{"compound": "cubic TiPtCuAl intermetallic", "space_group": "F-43m, #216", "method": "MACE-MPA-0 (machine-learned potential)", "bulk modulus [GPa]": 164}
{"compound": "monoclinic BaHfAs2O8", "space_group": "C2/m, #12", "method": "SevenNet-0 (machine-learned potential)", "bulk modulus [GPa]": 49}
{"compound": "triclinic GaPOTeSe2", "space_group": "P1, #1", "method": "SevenNet-l3i5 (machine-learned potential)", "bulk modulus [GPa]": 15}
{"compound": "orthorhombic ordered Ta0.25Nb0.75As0.25Sb0.75", "space_group": "Pmm2, #25", "method": "PET-OMat-S (machine-learned potential)", "bulk modulus [GPa]": 136}
{"compound": "rock-salt calcium selenide", "space_group": "Fm-3m, #225", "method": "LDA", "bulk modulus [GPa]": 58, "experiment": "bulk modulus = 51 GPa (equation of state)"}
{"compound": "orthorhombic Hf2Ti2CN3", "space_group": "Cmmm, #65", "method": "MACE-MPA-0 (machine-learned potential)", "bulk modulus [GPa]": 273}
{"compound": "hexagonal sodium cadmium phosphide NaCdP", "space_group": "P63/mmc, #194", "method": "PET-OMAD-S (machine-learned potential)", "bulk modulus [GPa]": 32}
{"compound": "orthorhombic mercury molybdenum nitride Hg3MoN4", "space_group": "Pmn21, #31", "method": "GGA-PBEsol", "bulk modulus [GPa]": 116}
{"compound": "trigonal CsTiO6Br", "space_group": "P312, #149", "method": "MACE-MPA-0 (machine-learned potential)", "bulk modulus [GPa]": 35}
{"compound": "tetragonal TaIr2Cu intermetallic", "space_group": "I4/mmm, #139", "method": "GGA-PBEsol", "bulk modulus [GPa]": 291}
{"compound": "tetragonal TaPt8 intermetallic", "space_group": "I4/mmm, #139", "method": "EAM (force field)", "bulk modulus [GPa]": 247}
{"compound": "tetragonal sodium lithium gold iodide NaLi2AuI4", "space_group": "I-42m, #121", "method": "WC", "bulk modulus [GPa]": 18}
{"compound": "Cs2SnClBr5", "space_group": "I4mm", "method": "GGA-PBEsol", "bulk modulus [GPa]": 11}
{"compound": "tetragonal TaRu2Cu intermetallic", "space_group": "I-4m2, #119", "method": "HSE06", "bulk modulus [GPa]": 262}
{"compound": "cubic ordered Mg0.5Zn0.5Pt3", "space_group": "Fm-3m, #225", "method": "PET-OMAD-S (machine-learned potential)", "bulk modulus [GPa]": 205}
{"compound": "rhombohedral ordered Cd0.6Mg0.4S0.8Te0.2", "space_group": "R3m, #160", "method": "GGA-PBEsol", "bulk modulus [GPa]": 54}
{"compound": "HfAu4", "space_group": "I4/m", "method": "HSE06", "bulk modulus [GPa]": 160}
{"compound": "tetragonal AgGa2AsTe2", "space_group": "I-4m2, #119", "method": "GGA-PBEsol", "bulk modulus [GPa]": 54}
{"compound": "triclinic ordered LiIn0.5Al0.5Se0.5S1.5", "space_group": "P1, #1", "method": "GGA-PBEsol", "bulk modulus [GPa]": 41}
{"compound": "tetragonal TiCo2Ni intermetallic", "space_group": "P4/mmm, #123", "method": "EAM (force field)", "bulk modulus [GPa]": 146}
{"compound": "BaY2O4", "space_group": "Fd-3m", "method": "HSE06", "bulk modulus [GPa]": 112}
{"compound": "cubic CrAu3 intermetallic", "space_group": "Pm-3m, #221", "method": "AM05", "bulk modulus [GPa]": 154}
{"compound": "tetragonal VPd2Ni intermetallic", "space_group": "P4/mmm, #123", "method": "SevenNet-l3i5 (machine-learned potential)", "bulk modulus [GPa]": 179}
{"compound": "monoclinic potassium tin bromide K2SnBr4", "space_group": "C2/m, #12", "method": "PET-MAD-S 1.6 (machine-learned potential)", "bulk modulus [GPa]": 14}
{"compound": "monoclinic Te3SeO12", "space_group": "P2, #3", "method": "MACE-MPA-0 (machine-learned potential)", "bulk modulus [GPa]": 74}
{"compound": "hexagonal barium arsenide BaAs", "space_group": "P-62m, #189", "method": "PET-OMat-S (machine-learned potential)", "bulk modulus [GPa]": 31}
{"compound": "monoclinic ordered Ba1.25Sr0.75Au", "space_group": "Cm, #8", "method": "SevenNet-l3i5 (machine-learned potential)", "bulk modulus [GPa]": 10}
{"compound": "Na5CuSb2", "space_group": "R-3m", "method": "PET-OMat-S+D3(BJ) (machine-learned potential)", "bulk modulus [GPa]": 25}
{"compound": "rhombohedral Al7P4As3", "space_group": "R3m, #160", "method": "PET-OMAD-S (machine-learned potential)", "bulk modulus [GPa]": 77}
{"compound": "tetragonal HfMnGa intermetallic", "space_group": "I4mm, #107", "method": "GGA-PBEsol", "bulk modulus [GPa]": 161}
{"compound": "NaLi3Se2", "space_group": "P-4m2", "method": "MACE-MPA-0 (machine-learned potential)", "bulk modulus [GPa]": 31}
{"compound": "Cd3ZnTe2S2", "space_group": "Pmm2", "method": "Stillinger-Weber (force field)", "bulk modulus [GPa]": 55}